{"formula": "CrB-type YSi", "case": "-1.5% uniaxial strain along [010]", "xc": "CHGNet 0.3.0 (machine-learned potential)", "atomic volume [A^3/atom]": 21.6}
{"formula": "stannite CuMn2InSe4", "xc": "r²SCAN", "remark": "without LO-TO splitting", "maximum zone-center phonon frequency (no LO-TO splitting) [cm-1]": 226}
{"formula": "InAl2NAs2", "sg": "I-4m2, tetragonal", "case": "+2% biaxial strain in the (001) plane", "xc": "r²SCAN", "remark": "without LO-TO splitting", "maximum zone-center phonon frequency (no LO-TO splitting) [cm-1]": 446}
{"formula": "Al4P2AsSb", "sg": "R3m", "xc": "PBEsol+D3(BJ)", "calculated VBM–CBM gap [eV]": 0.25}
{"formula": "Zr2CuSn", "sg": "P4/mmm, tetragonal", "xc": "SevenNet-l3i5 (machine-learned potential)", "formation energy from the elements [eV per atom]": -0.32}
{"formula": "CsMgSb", "sg": "P4/nmm, tetragonal", "xc": "r²SCAN", "volumetric mass density [g cm⁻³]": 4.203, "mean NN distance [Å]": 3.243, "lattice parameter along the a axis [Å]": 4.945, "lattice constant c [Å]": 9.014, "mean distance between the cesium site and the 13 closest atoms [Å]": 4.097}
{"formula": "tetragonal GeP", "xc": "PET-OMAD-S (machine-learned potential)", "atomic volume [A^3/atom]": 17.5, "observed": "GeP (C2/m): volume = 20.75 Å³/atom (90 K, diffraction)"}
{"formula": "Cr2GaB", "sg": "P63/mmc", "xc": "PET-OMat-S (machine-learned potential)", "formation energy from the elements [eV per atom]": -0.09}